Computed values

Formula & Space group & System & Method & Remark & Result & lab value \\
\hline
Cr3Co2CP & Fd-3m & - & DFT-r2SCAN & - & maximum magnetic moment on an individual atom 1.96 μB; spontaneous magnetization 0.08 T; absolute spin polarisation at the Fermi level 85 %; magnetic energy difference ΔE = E$_{other}$ − E$_{FM}$ (lowest-energy other order) -43 meV per magnetic atom & - \\
BiMgRh & I4/mmm, #139 & - & r2SCAN+rVV10 & - & calculated density 9.11 g/cm3; energy relative to competing phases -38 meV atom⁻¹; atomisation energy per atom 3.80 eV atom⁻¹; DOS(E$_{F}$) 0.30 per eV per atom & - \\
AsKLiNa & P2$_{1}$/m, #11 & - & DFT-r2SCAN & - & enthalpy of formation -0.60 eV atom⁻¹ & - \\
PtSSi & R3, #146 & start: r²SCAN, carriers: electrons & G0W0@r2SCAN & - & G₀W₀ conduction-band effective mass in the light-mass direction 0.59 m_0; G0W0 electron effective mass along the heaviest direction 0.72 m_0; assured G0W0 electron DOS effective mass 1.36 m_0; electron complexity factor (G0W0) 3; assured electron Fermi-surface complexity factor N$_{v}$*K* at the G₀W₀ level 3 & - \\
Co$_{4}$Mn$_{19}$Se$_{14}$ & P$\bar{4}$m2, #115 & - & DFT-r2SCAN & - & enthalpy of formation -0.70 eV atom⁻¹ & - \\
CuAu$_{2}$TaTe$_{4}$ (112) surface & P$\bar{4}$2c & - & DFT-r2SCAN & - & surface energy per unit area 0.41 J m-2 & - \\
LuS2 & P-1 & temperature: 300 & Boltzmann equation in PET-MAD, on a structure that the potential relaxed and DFT didn't & - & average κ$_{L}$ at room temperature (MLIP, BTE) 4.25 W/m-K; lattice thermal conductivity along the most conductive direction at room temperature from the Boltzmann transport equation with a machine-learned potential 5.60 W/m-K; phonon thermal conductivity κ$_{ph}$ in the direction where it is lowest, from the Boltzmann equation with an ML potential at room temperature 2.50 W/m-K; κ$_{L}$,max/κ$_{L}$,min at room temperature (MLIP, BTE) 2.24; average isotopically pure lattice thermal conductivity at room temperature (BTE, machine-learning potential) 4.27 W/m-K; average fractional linewidth Γ/ω at room temperature from the phonon BTE with an ML potential 1.97 % & - \\
Al$_{2}$O$_{4}$Pt$_{5}$(0001) slab & P$\bar{3}$m1, #164 & - & DFT-r2SCAN & - & surface energy per unit area 1.27 J m-2 & - \\
HfTiNbTc & F-43m & - & DFT-PBEsol & - & bulk modulus B$_{0}$ 171 GPa & - \\
AlIr$_{4}$Mg$_{3}$ & Im$\bar{3}$m, #229 & - & DFT-PBEsol & - & enthalpy of formation -0.40 eV atom⁻¹ & - \\
AuBa$_{2}$Pt$_{2}$ & Cmce, #64 & - & DFT-r2SCAN & - & volume 26.2 Å^3/atom & - \\
N$_{7}$Sc$_{6}$Zr & R$\bar{3}$, #148 & - & DFT-r2SCAN & - & resistivity ρ at 300 K 12.6 uOhm cm & - \\
Al$_{3}$Cu$_{9}$Si & P$\bar{4}$3m, #215 & - & DFT-r2SCAN & - & enthalpy of formation -0.17 eV atom⁻¹ & - \\
Ge$_{7}$Se & P2/m, #10 & - & DFT-HSE06 & - & calculated E$_{g}$ 0.41 eV & - \\
Li3La3Bi4 & I-43d & (211) surface & DFT-r2SCAN & - & surface energy per unit area 0.51 J m-2 & - \\
KGaAl$_{2}$SnP$_{4}$ & P6$_{3}$mc & - & DFT-HSE06 & - & calculated minimum direct band gap 1.84 eV & - \\
BaMgNdO$_{6}$Ta & P2$_{1}$, #4 & temperature: 600 & DFT-r2SCAN & - & lattice contribution to the thermal conductivity at 600 K, maximized over direction (Boltzmann equation, r2SCAN functional) 2.16 W/m-K; average lattice thermal conductivity κ$_{L}$ at 600 K without isotope scattering (Boltzmann transport equation, r2SCAN) 2.07 W/m-K; τ$_{4ph}$⁻¹/τ$_{tot}$⁻¹ for heat-carrying modes (r2SCAN-BTE, T = 600 K) 8.6 %; mean free path above which phonons carry half of the heat at 600 K (Boltzmann transport, r²SCAN) 26.0 nm; lattice contribution to the thermal conductivity along a at 600 K (Boltzmann transport, r2SCAN functional) 2.16 W/m-K; lattice thermal conductivity along the b axis at 600 K (BTE, r2SCAN) 2.07 W/m-K & - \\
H$_{2}$Ni$_{3}$Se & I4/mmm, #139 & - & r2SCAN with the coupling to phonons & - & electronic specific heat coefficient γ calculated with r2SCAN 11.63 mJ/(mol K²) & - \\
Nd$_{3}$SrTe$_{4}$ & Pm$\bar{3}$m, #221 & - & DFT-r2SCAN & - & bulk modulus B$_{0}$ 55 GPa & - \\
S$_{6}$Sb$_{4}$Se & P2, #3 & - & DFT-HSE06 & - & calculated minimum direct band gap 1.36 eV & - \\
O$_{7}$Sr$_{9}$ & P$\bar{6}$m2, #187 & - & r2SCAN+rVV10 & - & calculated density 4.58 g/cm3; energy relative to competing phases 85 meV atom⁻¹; atomisation energy per atom 4.92 eV atom⁻¹; DOS(E$_{F}$) 0.20 per eV per atom & - \\
O$_{4}$WZn & C2/m, #12 & - & r2SCANh & - & volume 12.7 Å^3/atom & O4WZn (P2/c): volume = 11.03 Å³/atom (diffraction) \\
Ag$_{3}$Au$_{2}$Rb & Cmcm, #63 & - & DFT-r2SCAN & - & enthalpy of formation -0.09 eV atom⁻¹ & - \\
(NO)F·3HF & R3, #146 & - & BSE on r2SCAN & - & linear dichroism at the O 1s absorption edge 14.79 Mb; BSE core-exciton binding energy of the first O K-edge peak 8.1 eV & - \\
Be$_{2}$CoTi & I4/mmm, #139 & - & DFT-r2SCAN & - & volume 10.4 Å^3/atom & - \\
BaCaGa$_{4}$ & P6/mmm, #191 & spin-orbit: if heavy & DFT-r2SCAN & - & ω$_{log}$ (r2SCAN, with any SOC correction) 11.6 meV; defect-free London length λ$_{L}$ calculated with r2SCAN, including the spin-orbit correction if any 72 nm; clean-limit coherence length (r2SCAN, with any SOC correction) 811 nm; electron–phonon coupling constant times mean square phonon energy (r2SCAN, including any spin–orbit correction) 103 meV² & - \\
BiLa$_{3}$O$_{4}$ & P4/mmm, #123 & - & r2SCAN, from the optical spectrum & - & plasma frequency ω$_{p}$ of the free electrons 2.95 eV & - \\
Bi$_{12}$O$_{20}$Sn & I23, #197 & wavelength: 248, thickness: 2000, diameter: 50, bias: 3, gap: HSE06, bands: semilocal, shift: 1.48 & HSE06, with r2SCAN's spin-orbit correction and a shift set by hand & with an input set by hand & calculated photodiode band gap 4.81 eV & - \\
KScSi & P4/nmm, #129 & - & DFT-r2SCAN & - & enthalpy of formation -0.37 eV atom⁻¹ & - \\
HgZnTe2 & I-42d & - & DFT-HSE06 & - & calculated minimum direct band gap 0.96 eV; calculated density 6.78 g/cm3; energy relative to competing phases 4 meV atom⁻¹ & - \\
Ta2B2N & P-6m2 & - & DFT-PBEsol & - & bulk modulus B$_{0}$ 331 GPa & - \\
Ge$_{6}$Y$_{5}$(1 1 1) slab & Cmmm, #65 & - & DFT-r2SCAN & - & surface energy per unit area 0.89 J m-2 & - \\